Calculated properties

PBEsol+DMFT run on trigonal V2MoS5Te in P3m1, at the lattice parameters of W2MoS5Te finished: theoretical bandgap = 0.00 eV
DFT-PBEsol run on In2GaSb2As in P3m1 (remark: metallic, and in good metals electrons carry most of the heat; the lattice part leaves out scattering by electrons, so may be too high) finished: lowest q = 0 optical phonon frequency ν_opt (minus sign if imaginary) = 32.17 1/cm, mean κ_lat (T = 300 K) = 9.687 W m-1 K-1, lattice thermal conductivity perpendicular to the c axis at 300 K = 10.32 W m-1 K-1, c-axis lattice thermal conductivity at 300 K = 8.417 W m-1 K-1, directionally averaged lattice thermal conductivity at 300 K without isotope scattering = 9.736 W m-1 K-1
DFT (r2SCAN) run on NbMoGe2Si2 in Amm2 finished: lowest q = 0 optical phonon frequency ν_opt (minus sign if imaginary) = 145.0 1/cm
hybrid DFT (HSE06) run on hexagonal Ni3Sn in P63/mmc, +2.4% strain along [1-100], no Poisson relaxation finished: theoretical bandgap = 0.00 eV [experiment: unstrained Ni3Sn (P63/mmc): band gap 0 eV (metallic, no gap)]
PET-MAD-S 1.6 (machine-learned potential) run on trigonal Ga2AlN3 in P3m1, P = 10 GPa finished: volume = 10.6 A^3/atom
hybrid DFT (HSE06) run on AlB2-type chromium diboride in P6/mmm, shear strain of +2.25% between the [1-100] and [11-20] directions finished: density of electronic states g(E) within roughly 0.2 eV on either side of the Fermi level = 0.172 states/eV per atom, spin polarisation near the Fermi level = 7.10 %, maximum spin magnetic moment on a single atom = 2.470 μ_B, strain energy = 3.506 meV atom⁻¹, shear stress τ = 6.237 GPa [experiment: unstrained CrB2 (hexagonal C32 (AlB2-type), P6/mmm): ordered moment 0.5 μB (single crystal, for Cr, neutron scattering)]
GW (G0W0 from PBE) run on MgCd2S2Te in P3m1, at 6 GPa finished: theoretical bandgap = 0.80 eV
DFT-PBEsol run on monoclinic Sr2CaSnTe4 in P2/m finished: lowest q = 0 optical phonon frequency ν_opt (minus sign if imaginary) = 43.08 1/cm, ⟨ε∞⟩ = 8.665, mean κ_lat (T = 300 K) = 3.750 W m-1 K-1, directionally averaged lattice thermal conductivity at 300 K without isotope scattering = 3.809 W m-1 K-1, polarization-averaged long-wavelength refractive index = 2.944
PET-OMAD-S (machine-learned potential) run on orthorhombic In3AlNSb3 in Amm2 finished: volume = 27.6 A^3/atom
PET-OMAD-S (machine-learned potential) run on tetragonal SrCaMo2O8 in I-4 finished: volume = 13.6 A^3/atom
DFT-PBEsol run on hexagonal Zr2CSb in P63/mmc finished: ΔHf = -0.90 eV/atom
r2SCAN+D3(BJ) run on orthorhombic silicon(IV) selenide in Ibam, at the lattice parameters of SiS2 finished: mean nearest-neighbor separation = 2.260 angstrom, mean Se-site bond distance (CN = 2) = 2.260 angstrom
PET-OMat-S (machine-learned potential) run on tetragonal VPd5Zn in P4/mmm (remark: without LO-TO splitting) finished: highest phonon wavenumber at q = 0 (without LO–TO splitting) = 235 1/cm
MS1 run on orthorhombic CaLaIrIn in Amm2 finished: volume = 26.9 A^3/atom
DFT (r2SCAN) run on yttrium monoaluminate perovskite, [100] axis strained uniaxially by +2.4% finished: strain energy = 4.351 meV atom⁻¹, applied uniaxial stress (σ > 0 for tension) = 5.670 GPa
DFT-PBEsol run on monoclinic Sr2As2O2TeSe2 in C2/m finished: volume = 23.1 A^3/atom
SevenNet-0 (machine-learned potential) run on HfZrV2Sn2 in Cmcm (remark: doubtful: it relaxed to a cell whose proportions differ from the given one's by over 8%) finished: ΔHf = -0.27 eV/atom
HSEsol run on tetragonal Ca2AgCd in P4/mmm, at the lattice parameters of Ca2AgIn finished: theoretical bandgap = 0.00 eV
evGW0@r2SCAN run on alpha-SnS in Pnma, +1% biaxial strain in the (100) plane (remark: doubtful: the result may owe much to the strain of another method's geometry) finished: theoretical direct gap Eg,dir = 1.796 eV [experiment: unstrained SnS (orthorhombic, Pnma): smallest direct gap 1.3 eV]
DFT (r2SCAN) run on rhombohedral ZrTi3S8 in R-3m (remark: doubtful: the cell and its end members may not have kept one structure) finished: enthalpy of mixing ΔH_mix from the Fd-3m end members TiS2 and ZrS2 = 10.57 meV atom⁻¹
DFT-PBEsol run on monoclinic Cu3AlNi2O6 in C2/m (remark: doubtful: it relaxed to a cell whose proportions differ from the given one's by over 8%) finished: volume = 10.0 A^3/atom
DFT (r2SCAN) run on cubic AuSnSb in F-43m finished: a-axis lattice constant = 6.788 angstrom, volumetric mass density = 9.288 g/cm^3, mean nearest-neighbor separation = 2.940 angstrom
DFT-PBEsol run on tetragonal Cd5SSe4 in I-4m2 finished: stiffness matrix element C13 = 47.68 GPa, stiffness matrix element C33 = 64.79 GPa, stiffness matrix element C44 = 22.87 GPa, Poisson's ratio from the Hill-averaged bulk and shear moduli = 0.366, longitudinal sound velocity vl (polycrystalline) = 3.686 km s⁻¹, S-wave velocity of the polycrystalline material = 1.694 km s⁻¹
hybrid DFT (HSE06) run on trigonal InAl3AsSb3 in P3m1 finished: volume = 29.0 A^3/atom